Calculated properties

strontium indium sulfide in No. 166
functional: HSE06
theoretical band gap: 1.37 eV

AlWCo2 in No. 225
functional: r²SCAN
volume: 12.6 Å³ per atom

manganese(III) oxide in No. 148
functional: HSE06
magnetic moment: 0.00 μB per atom

Co3FeH in No. 107
functional: r²SCAN
magnetic moment: 1.56 μB per atom

vanadium pentoxide in No. 46
functional: r²SCAN+rVV10
volume: 13.4 Å³ per atom
lab value: V2O5 (Pmmn): volume 12.91 Å³/atom (diffraction)

Mn3ZnTe4 in No. 121
functional: r²SCAN+rVV10
largest atomic moment: 4.34 μB
magnetisation: 0.00 T
lead of parallel spins over the best other order: -85 meV per magnetic atom

CsAuO2 in Cmcm
functional: r²SCAN+rVV10
formation energy: -0.88 eV per atom

AlPt3Mg2 in No. 123
functional: r²SCAN
bulk modulus: 152 GPa

VLiO2 in No. 12
functional: r²SCAN+U
theoretical least direct gap: 1.46 eV

BeU4Si3 in No. 25
functional: r²SCAN
largest atomic moment: 1.28 μB
magnetisation: 0.00 T
size of the spin polarisation at Fermi level: 0.0 %
lead of parallel spins over the best other order: -33 meV per magnetic atom

NaPrMn2Se4 in Imma
functional: r²SCAN
spin polarisation of a current along its best direction: 0.0 %
largest altermagnetic splitting: 0.00 eV
mean altermagnetic splitting: 0.000 eV
lead of the best altermagnetic order over the best other: -2.7 meV per magnetic atom

VTi2NaSe4 in No. 12
functional: r²SCAN
density: 5.14 g/cm³
energy above competing phases: 58 meV/atom
cohesive energy: 4.38 eV/atom
states at Fermi level: 0.10 per eV per atom